Calculated properties

Crystal, Space group, System, measured, Method, Remark, Bulk modulus B_0 [GPa]
SnSiO4, C2221, on the lattice of GeSiO4, -, DFT-r2SCAN, -, 21
ZrTe2, P-3m1, -, -, PBE+D3(BJ), -, 34
Pd4GePb, P-6m2, -, -, SevenNet-l3i5 (machine-learned potential), -, 135
tetragonal Ga2NP, No. 115, -, -, DFT-PBE, -, 106
trigonal GaAlNP, No. 156, -, -, PET-OMat-S (machine-learned potential), -, 98
rhombohedral Hf3Nb2N5, No. 166, -, -, PET-OMat-S (machine-learned potential), -, 262
gamma-vanadium dihydride, No. 225, -, -, PET-OMat-S (machine-learned potential), -, 172
trigonal tellurium, No. 152, -, "bulk modulus 23 GPa (298 K, isothermal)", PBEsol+D3, -, 49
InGaAs2, P3m1, -, -, DFT-r2SCAN, -, 63
platinum, -, -, "bulk modulus 282.7 GPa (fcc, 300 K)", BLYP, -, 194
orthorhombic Ga2AlNAs2, No. 44, -, -, MACE-MPA-0+D3(BJ) (machine-learned potential), doubtful: it relaxed to a cell whose proportions differ from the given one's by over 8%, 89
monoclinic copper indium diselenide, No. 12, -, CuInSe2 (I-42d): bulk modulus 72 GPa (X-ray diffraction in a diamond anvil cell), PET-MAD-S 1.6 (machine-learned potential), doubtful, 81